Calculated properties

Li5BeZnGe2 (P3m1); r²SCAN; mean atomic volume: 13.4 Å3/atom
hexagonal CsSmO2 (P63/mmc); GGA-PBE; mean atomic volume: 19.9 Å3/atom [experiment: volume = 19.49 Å³/atom (diffraction)]
orthorhombic CeV2O7 (Cmc21); r2SCAN+U; mean atomic volume: 12.0 Å3/atom
MgAu6Sb (P4/mmm); r2SCAN+rVV10; mean atomic volume: 18.1 Å3/atom
hexagonal Hf3Ni2IrAl3 (P-62m); r²SCAN; mean atomic volume: 16.0 Å3/atom
Y3GaO6 (Cmc21); r²SCAN; mean atomic volume: 13.2 Å3/atom
cubic LiBa2PtO6 (Fm-3m); r²SCAN; mean atomic volume: 13.4 Å3/atom
orthorhombic CaCu2O3 (Pmmn); GGA-PBE; mean atomic volume: 12.8 Å3/atom
tetragonal U3IrSb4 (I-42d); GGA-PBE; mean atomic volume: 25.6 Å3/atom
sulvanite-type copper vanadium telluride (P-43m); r²SCAN; mean atomic volume: 25.7 Å3/atom
tetragonal CuFeSiO4 (I-4); r2SCAN+rVV10; mean atomic volume: 12.3 Å3/atom
antiperovskite Mn3PdN; r²SCAN; mean atomic volume: 12.6 Å3/atom [experiment: volume = 12.60 Å³/atom (diffraction)]
cubic Li2EuPb (Fm-3m); r2SCAN+rVV10; mean atomic volume: 22.1 Å3/atom
monoclinic K2Mn3F12 (C2/m); r2SCAN+U; mean atomic volume: 16.8 Å3/atom
triclinic AgPbF7 (P-1); HSE; mean atomic volume: 17.5 Å3/atom
tetragonal YRhGe3 (I4mm); r²SCAN; mean atomic volume: 18.9 Å3/atom